Task: estimate the r2SCAN result for CaLa6Mg5 [Cmmm, orthorhombic].
Answer: Vzz(Ca) 0.46 ×10²¹ V/m², η of the EFG at Ca 0.49, absolute value of eQV_zz/h at the calcium nucleus 0.453 MHz and highest-frequency Ca NQR line 0.095 MHz

Q: What does r2SCAN give for PrCo(CN)6 [P63/mmc]?
A: The Vzz(N) is -5.47 ×10²¹ V/m², the η of the EFG at N is 0.01, the absolute value of eQV_zz/h at the nitrogen nucleus is 2.70 MHz and the highest-frequency N NQR line is 2.03 MHz.

Q: What does r2SCAN+U give for RbTlNpF6 [P-31c, trigonal]?
A: The Vzz(F) is 3.22 ×10²¹ V/m² and the η of the EFG at F is 0.29.

Task: estimate the r2SCAN+rVV10 result for YAuS2 [C2/c, monoclinic].
Answer: Vzz(Y) 2.92 ×10²¹ V/m², η of the EFG at Y 0.43, Vzz(S) 7.53 ×10²¹ V/m², η of the EFG at S 0.09, absolute value of eQV_zz/h at the sulfur nucleus 12.6 MHz and highest-frequency S NQR line 6.33 MHz

Task: estimate the r2SCAN result for Pd4Cu5Si [P-1, triclinic].
Answer: Vzz(Si) 4.25 ×10²¹ V/m² and η of the EFG at Si 0.22

Task: estimate the r2SCAN+rVV10 result for Cr2Se9 [C2/c, monoclinic].
Answer: Vzz(Cr) -0.91 ×10²¹ V/m², η of the EFG at Cr 0.82, absolute value of eQV_zz/h at the chromium nucleus 3.31 MHz and highest-frequency Cr NQR line 1.83 MHz

Task: estimate the r2SCAN result for Sc4PTe2S [P2/m, monoclinic].
Answer: Vzz(P) 0.19 ×10²¹ V/m², η of the EFG at P 0.18, Vzz(S) -0.88 ×10²¹ V/m², η of the EFG at S 0.67, absolute value of eQV_zz/h at the sulfur nucleus 1.48 MHz and highest-frequency S NQR line 0.795 MHz

Task: estimate the r2SCAN+U result for MgFeRhO4 [P4122].
Answer: Vzz(Mg) -0.094 ×10²¹ V/m², η of the EFG at Mg 0.79, absolute value of eQV_zz/h at the magnesium nucleus 0.453 MHz, highest-frequency Mg NQR line 0.124 MHz, Vzz(Fe) -2.55 ×10²¹ V/m² and η of the EFG at Fe 0.85

Q: What does r2SCAN give for Ba2CdB6O12 [R-3, rhombohedral]?
A: The Vzz(Ba) is 9.22 ×10²¹ V/m², the η of the EFG at Ba is 0.00, the absolute value of eQV_zz/h at the barium nucleus is 52.6 MHz, the highest-frequency Ba NQR line is 26.3 MHz, the Vzz(Cd) is -4.87 ×10²¹ V/m² and the η of the EFG at Cd is 0.00.

Q: What does r2SCAN+rVV10 give for Rb3CuS2 [R-3c, rhombohedral]?
A: The Vzz(Rb) is -3.40 ×10²¹ V/m², the η of the EFG at Rb is 0.87, the absolute value of eQV_zz/h at the rubidium nucleus is 11.0 MHz, the highest-frequency Rb NQR line is 6.15 MHz, the Vzz(Cu) is -11.2 ×10²¹ V/m² and the η of the EFG at Cu is 0.00.

Q: What does r2SCAN+rVV10 give for TlPb8O4Br9 [P4/n, tetragonal]?
A: The Vzz(Tl) is 0.165 ×10²¹ V/m², the η of the EFG at Tl is 0.00, the Vzz(O) is 1.55 ×10²¹ V/m², the η of the EFG at O is 0.67, the absolute value of eQV_zz/h at the oxygen nucleus is 0.958 MHz and the highest-frequency O NQR line is 0.268 MHz.

Task: estimate the r2SCAN result for RbK3P2O7 [C2221, orthorhombic].
Answer: Vzz(Rb) -3.12 ×10²¹ V/m², η of the EFG at Rb 0.16, absolute value of eQV_zz/h at the rubidium nucleus 10.1 MHz, highest-frequency Rb NQR line 5.06 MHz, Vzz(P) 6.83 ×10²¹ V/m² and η of the EFG at P 0.13

Task: estimate the r2SCAN+U result for CaMn(SO4)2 [C2/m, monoclinic].
Answer: Vzz(Ca) -2.84 ×10²¹ V/m², η of the EFG at Ca 0.66, absolute value of eQV_zz/h at the calcium nucleus 2.80 MHz, highest-frequency Ca NQR line 0.573 MHz, Vzz(Mn) -3.39 ×10²¹ V/m² and η of the EFG at Mn 0.38

Experimentally, As (R-3m) has a quadrupole coupling of 45.444 MHz (for As, for ⁷⁵As, at 298 K, by nuclear quadrupole resonance, on a polycrystal) and an NQR frequency of 22.72 MHz (for As, for ⁷⁵As, at room temperature, by pulsed nuclear quadrupole resonance, on a powder).
Q: What does r2SCAN+rVV10 give for arsenic [Cmce, orthorhombic]?
A: The Vzz(As) is -12.9 ×10²¹ V/m², the η of the EFG at As is 0.03, the absolute value of eQV_zz/h at the arsenic nucleus is 96.8 MHz and the highest-frequency As NQR line is 48.4 MHz.

Q: What does r2SCAN give for Ga5Sn2 [C2/m, monoclinic]?
A: The Vzz(Sn) is 6.56 ×10²¹ V/m² and the η of the EFG at Sn is 0.05.

Q: What does r2SCAN give for DyReB4 [Pbam, orthorhombic]?
A: The Vzz(Re) is 9.26 ×10²¹ V/m², the η of the EFG at Re is 0.46, the absolute value of eQV_zz/h at the rhenium nucleus is 434 MHz and the highest-frequency Re NQR line is 125 MHz.

Task: estimate the r2SCAN+rVV10 result for CsLiThS3 [Cmcm, orthorhombic].
Answer: Vzz(Cs) 5.99 ×10²¹ V/m², η of the EFG at Cs 0.10, absolute value of eQV_zz/h at the cesium nucleus 0.496 MHz, highest-frequency Cs NQR line 0.106 MHz, Vzz(Li) 0.061 ×10²¹ V/m² and η of the EFG at Li 0.94

Task: estimate the r2SCAN result for NaZnMoO4(OH) [Pnma, orthorhombic].
Answer: Vzz(H) 3.66 ×10²¹ V/m², η of the EFG at H 0.04, absolute value of eQV_zz/h at the hydrogen nucleus 0.253 MHz and highest-frequency H NQR line 0.192 MHz

Task: estimate the r2SCAN+U result for AgCuCrF6 [C2/c].
Answer: Vzz(Ag) 3.24 ×10²¹ V/m², η of the EFG at Ag 0.79, Vzz(Cu) 28.8 ×10²¹ V/m², η of the EFG at Cu 0.06, absolute value of eQV_zz/h at the copper nucleus 153 MHz and highest-frequency Cu NQR line 76.6 MHz

Task: estimate the r2SCAN result for Li2AcPO [Cmcm, orthorhombic].
Answer: Vzz(Li) -0.123 ×10²¹ V/m², η of the EFG at Li 0.21, absolute value of eQV_zz/h at the lithium nucleus 0.119 MHz, highest-frequency Li NQR line 0.060 MHz, Vzz(Ac) 30.0 ×10²¹ V/m² and η of the EFG at Ac 0.42

Q: What does r2SCAN+rVV10 give for Cs2HgGeCl6 [Fm-3m, cubic]?
A: The Vzz(Cs) is 0.00 ×10²¹ V/m², the Vzz(Hg) is 0.00 ×10²¹ V/m², the Vzz(Ge) is 0.00 ×10²¹ V/m², the Vzz(Cl) is 15.1 ×10²¹ V/m², the η of the EFG at Cl is 0.00 and the absolute value of eQV_zz/h at the chlorine nucleus is 29.8 MHz.

Q: What does r2SCAN+rVV10 give for RbGeSbSe3 [P21/m, monoclinic]?
A: The Vzz(Rb) is -3.24 ×10²¹ V/m², the η of the EFG at Rb is 0.92, the absolute value of eQV_zz/h at the rubidium nucleus is 10.5 MHz, the highest-frequency Rb NQR line is 5.93 MHz, the Vzz(Ge) is -8.16 ×10²¹ V/m² and the η of the EFG at Ge is 0.18.

Q: What does r2SCAN give for Eu2Cu6P5 [I4/mmm, tetragonal]?
A: The Vzz(Eu) is 0.48 ×10²¹ V/m², the η of the EFG at Eu is 0.00, the absolute value of eQV_zz/h at the europium nucleus is 10.4 MHz and the highest-frequency Eu NQR line is 3.13 MHz.

Q: What does r2SCAN give for Mg2Co5NiB2 [P4/mbm, tetragonal]?
A: The Vzz(Mg) is 0.56 ×10²¹ V/m², the η of the EFG at Mg is 0.76, the absolute value of eQV_zz/h at the magnesium nucleus is 2.69 MHz, the highest-frequency Mg NQR line is 0.742 MHz, the Vzz(Ni) is -3.48 ×10²¹ V/m² and the η of the EFG at Ni is 0.00.

Q: What does r2SCAN give for YPd2Ag [P4/mmm, tetragonal]?
A: The Vzz(Y) is -0.07 ×10²¹ V/m², the η of the EFG at Y is 0.00, the Vzz(Pd) is -9.87 ×10²¹ V/m², the η of the EFG at Pd is 0.00, the absolute value of eQV_zz/h at the palladium nucleus is 158 MHz and the highest-frequency Pd NQR line is 47.3 MHz.

Q: What does r2SCAN+U give for TlCo(SO4)2 [C2/m, monoclinic]?
A: The Vzz(Tl) is -6.09 ×10²¹ V/m², the η of the EFG at Tl is 0.59, the Vzz(Co) is -17.4 ×10²¹ V/m², the η of the EFG at Co is 0.87, the absolute value of eQV_zz/h at the cobalt nucleus is 177 MHz and the highest-frequency Co NQR line is 34.9 MHz.

Q: What does r2SCAN give for YCu4P3 [P4/nmm, tetragonal]?
A: The Vzz(Y) is -1.16 ×10²¹ V/m², the η of the EFG at Y is 0.00, the Vzz(Cu) is -1.04 ×10²¹ V/m², the η of the EFG at Cu is 0.83, the absolute value of eQV_zz/h at the copper nucleus is 5.55 MHz and the highest-frequency Cu NQR line is 3.07 MHz.

Q: What does r2SCAN+rVV10 give for K2BaNp2S7 [I4/mmm, tetragonal]?
A: The Vzz(K) is -0.61 ×10²¹ V/m², the η of the EFG at K is 0.08, the absolute value of eQV_zz/h at the potassium nucleus is 0.896 MHz, the highest-frequency K NQR line is 0.449 MHz, the Vzz(Ba) is -1.31 ×10²¹ V/m² and the η of the EFG at Ba is 0.30.

Q: What does r2SCAN give for La2Pd12Si7 [P-3, trigonal]?
A: The Vzz(La) is -3.11 ×10²¹ V/m², the η of the EFG at La is 0.00, the absolute value of eQV_zz/h at the lanthanum nucleus is 15.5 MHz and the highest-frequency La NQR line is 3.32 MHz.

Task: estimate the r2SCAN result for D022-TiGa3 [I4/mmm, tetragonal].
Answer: Vzz(Ti) -1.25 ×10²¹ V/m², η of the EFG at Ti 0.00, absolute value of eQV_zz/h at the titanium nucleus 7.45 MHz and highest-frequency Ti NQR line 1.60 MHz

Q: What does r2SCAN+rVV10 give for CaMnSi [P4/nmm]?
A: The Vzz(Ca) is 0.154 ×10²¹ V/m², the η of the EFG at Ca is 0.00, the absolute value of eQV_zz/h at the calcium nucleus is 0.152 MHz, the highest-frequency Ca NQR line is 0.032 MHz, the Vzz(Mn) is 1.64 ×10²¹ V/m² and the η of the EFG at Mn is 0.00.

Q: What does r2SCAN give for Ca3Rh2In3 [P-62m, hexagonal]?
A: The Vzz(Ca) is 2.51 ×10²¹ V/m², the η of the EFG at Ca is 0.38, the absolute value of eQV_zz/h at the calcium nucleus is 2.47 MHz, the highest-frequency Ca NQR line is 0.522 MHz, the Vzz(Rh) is 4.22 ×10²¹ V/m² and the η of the EFG at Rh is 0.00.